First-principles data

Ag7CuNi4Sn4 (Pm), +1% biaxial strain in the (010) plane by DFT (PBE) → unit-cell edge length a 5.868 angstrom, b 4.401 angstrom, lattice parameter c 10.72 angstrom, density 9.291 g/cm³, average nearest-neighbor distance 2.695 angstrom, d_min(Ag–first shell) 2.703 angstrom
CdHg5S6 (Pm, no. 6), biaxial ε_∥ = -2.25%, (001) plane by DFT (PBE) → unit-cell edge length a 7.157 angstrom, b 4.137 angstrom, lattice parameter c 10.56 angstrom, density 6.946 g/cm³, average nearest-neighbor distance 2.560 angstrom, d_min(Hg–first shell) 2.563 angstrom
RbNaLi2O2 (Pmn21), -1.2% uniaxial strain along [001] by DFT (PBEsol) → unit-cell edge length a 3.440 angstrom, b 6.112 angstrom, lattice parameter c 8.868 angstrom, density 2.749 g/cm³, average nearest-neighbor distance 2.103 angstrom, d_min(Na–first shell) 2.264 angstrom
Zn2InGaO5 (P6_3/mmc, no. 194), biaxial ε_∥ = -1.5%, (0001) plane by DFT (PBEsol) → unit-cell edge length a 3.256 angstrom, lattice parameter c 22.71 angstrom, density 6.294 g/cm³, average nearest-neighbor distance 1.971 angstrom, d_min(Zn–first shell) 1.959 angstrom, d_max from Zn to its first coordination shell 1.983 angstrom [measured: unstrained Zn2InGaO5 (P63/mmc): a = 3.291, c = 22.485 Å (single crystal, single-crystal XRD)]